DFT results

crystal & symmetry & case & experimental value & theory & remark & result \\
\hline
ThLa2B2N4 & Immm, #71 & - & - & r²SCAN & - & formation energy -1.53 eV/atom \\
Al2AuSc & Cmcm, #63 & - & - & r²SCAN & - & shear modulus 61 GPa; Young's modulus 155 GPa \\
YAsTe & Pnma, #62 & - & - & r²SCAN & - & formation energy -1.36 eV/atom \\
Ta4Cu2O11 & C2/c, #15 & - & - & AMSET without the carriers' screening of phonons (r2SCAN's bands fitted to HSE06's, with spin-orbit coupling) & - & share of polar phonons in the pure crystal's scattering of holes at 900 K 99 %; ratio of the best axis's peak power factor with holes at 900 K by AMSET to the worst axis's at that doping 27.8; peak power factor with holes at 900 K by AMSET along the best axis 3.4 μW/(cm K²); conductivity with 10¹⁹ holes per cm³ at 900 K by AMSET 1 S/cm; mobility with 10¹⁹ holes per cm³ at 900 K by AMSET 1 cm²/(V s) \\
orthorhombic BaSi2(001) slab & - & - & - & r²SCAN & - & ionization potential 3.27 eV \\
Y2GeI2 & R-3m, #166 & - & - & HSE06 & - & calculated least direct gap 1.04 eV \\
SrSn3S4 & Pm & - & - & an optimally tuned hybrid (PBE-based, with a spin-orbit correction) & - & calculated excess of the least direct gap over the band gap, by the optimally tuned hybrid 0.00 eV \\
Bi2GaLa(30-31) slab & P6/mmm, #191 & - & - & r²SCAN & - & surface energy 0.65 J/m2 \\
CdAg2SiTeS3 & Cm, #8 & - & - & HSE06 & - & volume 24.5 Å³/atom \\
SnS & Pnma & temperature: 300 & thermal conductivity 3.03 W/(m K) (single crystal, 298 K, lattice part, before Se alloying), thermal conductivity 2.42 W/(m K) (single crystal, 300 K, light flash and DSC) & Boltzmann equation in PET-OMAD, on a structure that the potential relaxed and DFT didn't & - & share of the lattice thermal conductivity that is tunnelling between modes at 300 K by the Boltzmann equation in a learned potential 8.58 %; share of the heat-carrying phonons' scattering that is by four-phonon collisions at 300 K by the Boltzmann equation in a learned potential 10.6 %; free path beyond which half of the heat is carried at 300 K by the Boltzmann equation in a learned potential 5.9 nm; lattice thermal conductivity along a at 300 K by the Boltzmann equation in a learned potential 1.07 W/(m K); lattice thermal conductivity along b at 300 K by the Boltzmann equation in a learned potential 2.35 W/(m K); lattice thermal conductivity along c at 300 K by the Boltzmann equation in a learned potential 1.83 W/(m K) \\
Cu8Sr16O23 & P-1, #2 & - & - & Boltzmann equation in r2SCAN+U & without scattering by spins & ratio of the lattice thermal conductivity in r2SCAN+U at 300 K in the best direction to that in the worst 1.21; lattice thermal conductivity in r2SCAN+U at 300 K in the worst direction 4.64 W/(m K); mean lattice thermal conductivity at 300 K by the Boltzmann equation in r2SCAN+U 5.22 W/(m K) \\
Al2MgTe2S2 & R-3m, #166 & - & - & r2SCAN+rVV10 & - & electrons' distance to the next band at their edge 0.20 eV; holes' least distance to the next band, among the states near their edge 0.00 eV; hole mass in the lightest direction 0.64 mₑ; hole mass in the heaviest direction 2.89 mₑ; distance from the holes' edge to the other spin's 0.00 eV; holes' distance to the next band at their edge 0.00 eV \\
InAgGeS4 & I-4, #82 & - & - & r2SCAN+rVV10 & - & shear modulus 17 GPa; Young's modulus 45 GPa \\
Na2CuP & Cmcm & - & - & r²SCAN & - & electronic permittivity by r2SCAN 8.81 \\
BeCu2GeS4 & I-42m, #121 & - & - & HSE06 & - & lattice thermal conductivity along a at 300 K by the Boltzmann equation in HSE06 8.83 W/(m K); lattice thermal conductivity along b at 300 K by the Boltzmann equation in HSE06 8.83 W/(m K); lattice thermal conductivity along c at 300 K by the Boltzmann equation in HSE06 8.12 W/(m K); free path beyond which half of the heat is carried at 300 K by the Boltzmann equation in HSE06 119.4 nm; mean lattice thermal conductivity with one isotope of each element at 300 K by the Boltzmann equation in HSE06 8.72 W/(m K); share of the heat-carrying phonons' scattering that is by four-phonon collisions at 300 K by the Boltzmann equation in HSE06 12.1 % \\
GaFe2 & Pnma, #62 & - & - & r²SCAN & - & density 8.08 g/cm³; energy above competing phases 26 meV/atom; cohesive energy 4.15 eV/atom; states at Fermi level 0.41 per eV per atom \\
Mg2ZnTe3 & Cc & - & - & Boltzmann equation in the hybrid HSE06 & - & ratio of the lattice thermal conductivity in HSE06 at 300 K in the best direction to that in the worst 1.12; lattice thermal conductivity in HSE06 at 300 K in the worst direction 10.19 W/(m K); mean width of the phonons, as a share of their frequency, in HSE06 at 300 K 0.9 %; mean lattice thermal conductivity at 300 K by the Boltzmann equation in HSE06 10.67 W/(m K) \\
ZnGeAsP & I212121 & - & - & r2SCANh & - & formation energy -0.27 eV/atom \\
Li2ZrN2 & P-3m1 & - & - & HSE06 & - & calculated band gap 2.77 eV \\
Cu2MgIn2S5 & C2221 & - & - & r2SCAN+rVV10 & - & formation energy -0.83 eV/atom \\
TiLaTlO4 & P4/nmm, #129 & - & - & G₀W₀@r2SCAN (with r2SCAN's spin-orbit coupling added) & - & calculated least direct gap by G0W0 with spin-orbit coupling 3.79 eV; calculated excess of the least direct gap over the band gap by G0W0 with spin-orbit coupling 0.00 eV \\
Sc4SbTe4 & C2/m, #12 & - & - & r²SCAN & - & volume 28.0 Å³/atom \\
BaAg2SnS4 & I222 & - & band gap 1.88 eV (orthorhombic, single crystal) & HSE06 with spin-orbit coupling & - & calculated band gap 1.32 eV \\
SnZrDy & I4/mmm, #139 & - & - & r²SCAN & - & bulk modulus 78 GPa \\
Hg3Dy2(01-15) slab & R-3m, #166 & - & - & r²SCAN & - & work function 3.74 eV \\
B3 MgTe & - & temperature: 300 & - & r²SCAN & - & lattice thermal conductivity along c at 300 K by the Boltzmann equation in r2SCAN 18.07 W/(m K) \\
CuKTe2 & P4/nmm, #129 & - & - & HSE06 & - & calculated band gap 0.00 eV \\
Ga2AgNaO4(10-1) slab & P21, #4 & - & - & r²SCAN & - & work function 4.15 eV \\
HgCaO2 & R-3m, #166 & - & - & r2SCAN0 & - & calculated least direct gap 5.25 eV; density 6.63 g/cm³; energy above competing phases -110 meV/atom \\
half-Heusler PtYSb & - & - & volume 23.05 Å³/atom (diffraction) & r2SCANh & - & volume 23.6 Å³/atom \\
AuAsO4 & C2/c, #15 & - & - & r2SCAN+U & - & shear modulus 16 GPa; Young's modulus 40 GPa \\
normal spinel V2ZnO4 & - & - & - & r²SCAN & - & formation energy -2.40 eV/atom \\